Zr₃P₂Te (space group P6₃/mmc, No. 194) | r2SCAN | volume: 20 Å³ per atom
Be(OH)F (space group Pmn2₁, No. 31) | HSE06 | volume: 7 Å³ per atom
Rb₂PdF₆ (space group Fm3̄m, No. 225) | r2SCAN | volume: 17 Å³ per atom [lab value: volume = 17.48 Å³/atom (diffraction)]
CsB(OH)4·2H2O (space group C2) | r2SCAN | volume: 10 Å³ per atom
Na₃As (space group P6₃/mmc, No. 194) | r2SCAN | volume: 25 Å³ per atom [lab value: volume = 25.17 Å³/atom (diffraction)]
LuPt₂Au (space group I4/mmm, No. 139) | r2SCAN | volume: 17 Å³ per atom
RbAu (space group P-1) | r2SCAN | volume: 34 Å³ per atom [lab value: RbAu (Pm-3m): volume = 34.64 Å³/atom (diffraction)]
FeOsIr₄ (space group P4/mmm, No. 123) | r2SCAN | volume: 14 Å³ per atom
Nb₂O₅ (space group C2, No. 5) | r2SCAN | volume: 14 Å³ per atom [lab value: Nb2O5 (C2/c): volume = 11.91 Å³/atom (diffraction)]
Zr₃C (space group P6₃/mmc, No. 194) | PBEsol | volume: 18 Å³ per atom
ThNF (space group P4/nmm, No. 129) | r2SCAN | volume: 16 Å³ per atom
Ba2SbI (space group P63/mmc) | r2SCAN+rVV10 | volume: 46 Å³ per atom
CsBeI3 (space group R3m) | r2SCAN | volume: 45 Å³ per atom
K₃Ba₃SbP₂ (space group P6̄2m, No. 189) | r2SCAN+rVV10 | volume: 35 Å³ per atom
NbBS (space group P3̄m1, No. 164) | r2SCAN+rVV10 | volume: 14 Å³ per atom
Ta₂O₅ (space group C2/m, No. 12) | r2SCAN+rVV10 | volume: 14 Å³ per atom [lab value: Ta2O5 (Pmmm): volume = 12.73 Å³/atom (diffraction)]
Sc₃N₂H₂ (space group R3̄m, No. 166) | PBE | volume: 10 Å³ per atom
LiCuAl (space group P63/mmc) | PBEsol | volume: 13 Å³ per atom
Mo₄O₁₁Br₂ (space group C2, No. 5) | r2SCAN+rVV10 | volume: 17 Å³ per atom
Ag₂HgSnTe₄ (space group I4̄2m, No. 121) | r2SCAN+rVV10 | volume: 29 Å³ per atom
W₂ReSi₂ (space group P4/mbm, No. 127) | r2SCAN | volume: 14 Å³ per atom
YbAuSb (space group P6₃mc, No. 186) | r2SCAN+rVV10 | volume: 24 Å³ per atom [lab value: volume = 23.99 Å³/atom (diffraction)]
LaNiCu₄ (space group Cmmm, No. 65) | r2SCAN | volume: 15 Å³ per atom
BaNiIn₂ (space group Cmcm, No. 63) | r2SCAN | volume: 27 Å³ per atom
Ba₂NF (space group Pmmn, No. 59) | r2SCAN | volume: 23 Å³ per atom
LaCd3 (space group Cmcm) | r2SCAN | volume: 26 Å³ per atom
Cu₂Se (space group P4₃2₁2, No. 96) | r2SCAN+rVV10 | volume: 15 Å³ per atom [lab value: Cu2Se (F-43m): volume = 16.60 Å³/atom (diffraction)]
Li₃P₂ (space group Immm, No. 71) | r2SCAN | volume: 15 Å³ per atom
ThIrSe (space group P4/nmm, No. 129) | r2SCAN | volume: 23 Å³ per atom
RbClF₂ (space group R3̄m, No. 166) | r2SCAN+rVV10 | volume: 25 Å³ per atom
Ti₃Ni₁₆Ru₄P₆ (space group C2, No. 5) | r2SCAN | volume: 12 Å³ per atom
Rb2TiSe3 (space group Cmcm) | r2SCAN+rVV10 | volume: 31 Å³ per atom